Task: estimate the HSE06+D3(BJ) result for BNH2 (space group P43212) (at 0.5 GPa).
Answer: effective mass of electrons 1.63 m0

Q: What does r²SCAN give for Ti2Ta3V3 (space group Immm) (at 20 GPa)?
A: The volume per atom is 14.6 Å3/atom.

Task: estimate the r²SCAN result for 4H-elemental silicon.
Answer: Debye temperature derived from elastic moduli 659.3 K
As measured, Si (Fd-3m) has a Debye temperature of 649 K (0 K, from elastic constants).

Task: estimate the DFT-LDA result for Mn₆ZnGeN₂ (space group P4/mmm).
Answer: magnetization M 0.55 Bohr magnetons per atom

Q: What does GGA-PBEsol give for FePdPt₂Ni₄ (space group P4̄m2)?
A: The magnetization M is 0.83 Bohr magnetons per atom.

Q: What does GGA-PBEsol give for Ag₂GeS₃ (space group Cmc2₁) ((100) biaxial strain, ε = +2.4%) (remark: doubtful: the gap is so narrow that the bands may be inverted)?
A: The hole eff. mass (directional harmonic avg.) is 1.045 m0.

Task: estimate the GGA-PBEsol result for Ag₇Ni₃ (space group C2/m).
Answer: ΔEf 0.12 eV per atom

Task: estimate the GGA-PBEsol result for IrAg₂CuAl₄ (space group P3m1) (+1.5% (0001) biaxial strain, out-of-plane dimension fixed).
Answer: calculated E_gap 0.00 eV

Task: estimate the GGA-PBEsol result for Pt₂Ag₅Au₅ (space group Pmmm) (uniaxially strained by -2% along [010]).
Answer: volume per atom 16.4 Å3/atom

Q: What does GAM give for Ba₂CdSn₂O₇ (space group I4/mmm) (P = 10 GPa)?
A: The volume per atom is 14.5 Å3/atom.

Q: What does N12 give for niobium tetratelluride (NbTe₄) (space group P4/mcc) (+1.5% (100) biaxial strain, out-of-plane dimension fixed)?
A: The calculated E_gap is 0.00 eV.
As measured, unstrained NbTe4 (P4/mcc) has a band gap of 0 eV (metallic, no gap).

Q: What does SevenNet-l3i5 (machine-learned potential) give for YLu₂Cu₃ (space group P4/mmm)?
A: The C44 is 23.97 GPa, the Poisson's ratio (Hill) is 0.347, the polycrystalline longitudinal sound velocity is 3.526 km s⁻¹, the aggregate shear-wave velocity VS is 1.706 km s⁻¹ and the Debye temperature derived from elastic moduli is 210.6 K.

Task: estimate the r²SCAN result for Sr₂IrPt₃In₄ (space group P4̄m2) (P = 6 GPa) (remark: doubtful: the k-mesh, or the interpolation on it, may be too coarse).
Answer: lattice parameter a 4.384 Å, c-axis lattice parameter 11.25 Å, minimum distance from Sr to its nearest neighbors 3.343 Å and longest Sr bond length in the first coordination shell 3.650 Å

Task: estimate the HSE result for NaGaTe₂ (space group P4̄m2) ((001) biaxial strain, ε = -1%).
Answer: lattice parameter a 4.246 Å, c-axis lattice parameter 7.521 Å, volumetric mass density 4.261 g/cm^3, nearest-neighbor distance averaged over all atoms 2.742 Å, minimum distance from Te to its nearest neighbors 2.639 Å and longest Te bond length in the first coordination shell 2.639 Å

Q: What does HSE give for ScAuGa (space group P6̄2m)?
A: The mean density of states in a window of roughly ±0.2 eV centred on EF is 0.178 states/eV per atom.

Q: What does HSE give for Cd₃Al₂P₄ (space group C2/c)?
A: The calculated E_gap is 1.83 eV.

Q: What does GGA-PBEsol give for SrAgSb (space group P6̄m2)?
A: The volume per atom is 27.6 Å3/atom.
In experiments on SrAgSb (P63/mmc), the volume is 27.93 Å³/atom (diffraction).

Q: What does HSE give for Sr₂Cu₂O₅ (space group Pbam) (uniaxially strained by -3% along [001])?
A: The ΔE vs. the undeformed cell is 7.559 meV/atom and the uniaxial tensile stress (negative in compression) is -6.703 GPa.

Task: estimate the r²SCAN result for Pb₂MgSe₃ (space group Immm).
Answer: volume per atom 26.6 Å3/atom

Q: What does HSE give for VAu₃ (space group Pm3̄m) (constrained to the VRh₃ lattice)?
A: The C44 is 181.0 GPa, the maximum spin magnetic moment on a single atom is 2.816 μB and the Poisson's ratio (Hill) is 0.384.

Q: What does HSE give for La₄Pd₃Rh (space group P1̄) (P1 configuration, 50% heteroatomic pairs) (remark: doubtful: it includes the strain energy of another functional's geometry)?
A: The ΔEf is -0.95 eV per atom.

Task: estimate the CHGNet 0.3.0 (machine-learned potential) result for Al₂Ti₂O₇ (space group Fd3̄m).
Answer: volume per atom 10.0 Å3/atom

Task: estimate the HSE06+D3 result for gold trichloride (AuCl₃) (space group P2₁/c).
Answer: calculated E_gap 2.60 eV

Q: What does GW (G0W0 from r2SCAN) give for MnN₂S₂ (space group P3̄m1)?
A: The calculated E_gap is 1.44 eV.